| compound | space group | expt. | method | theoretical band gap [eV] |
|---|---|---|---|---|
| intermetallic Ni3Ir13 | Amm2 | - | r²SCAN | 0.0 |
| Ra3Bi2O6 (radium bismuth oxide) | I4/mmm | - | HSE06 | 1.3 |
| stannite-type ZnCu2GeSe4 | - | ZnCu2GeSe4 (phase not stated): band gap 1.63 eV (direct) | HSE06 | 0.8 |
| byströmite (MgSb2O6) | - | band gap 4.05 eV (powder, UV-vis diffuse reflectance) | r²SCAN | 2.1 |